WC run on Sr2LaMn2O7 (space group I4mm) finished: density of states within about 0.4 eV of the Fermi energy = 0.119 states/eV per atom, spin polarisation of the electronic states near the Fermi level = 62.38 %, largest local magnetic moment (spin contribution) = 3.061 μB [measured: Sr2LaMn2O7 (bilayer Ruddlesden-Popper, tetragonal, type-A AFM, I4/mmm): ordered moment = 2.63 μB (for Mn, 20 K, single crystal neutron diffraction)]
HSE06 run on CaPtZn3, slab model of the (110) surface, thickness ≈ 10 Å, indexed as {112} in the underlying tetragonal cell, La substituted for the outermost Ca finished: density of states within about 0.2 eV of the Fermi energy = 0.401 states/eV per atom
r2SCAN+rVV10 run on Ba3W2O9 (space group R-3c), selenium-on-tungsten substitution (Se_W), 1-in-4 replacement finished: energy of substitution = 7.0 eV
r2SCAN+D3(BJ) run on Rb2LiRhH6(11-20) slab (space group P-3m1), 8.9-Å-thick slab finished: conduction band minimum below the vacuum level = 1.7 eV
r2SCAN run on AgIn3P2Te2 (space group P-4m2) finished: unit-cell parameter a = 4.324 Å, lattice parameter c = 12.68 Å
vdW-DF-cx run on Zr6CoSi2 (space group P31m) finished: density of states within about 0.4 eV of the Fermi energy = 1.035 states/eV per atom
r2SCAN run on potassium hexafluoroiridate(V) (KIrF6), slab model of the (11-20) surface, slab thickness of about 8 Å, surface indexed in the ordered cell finished: largest local magnetic moment (spin contribution) = 1.339 μB
SG4 run on AuPSe4 (space group P-1) finished: theoretical largest gap near EF = 0.829 eV, theoretical energy of the lowest unoccupied state relative to the highest occupied state = 0.829 eV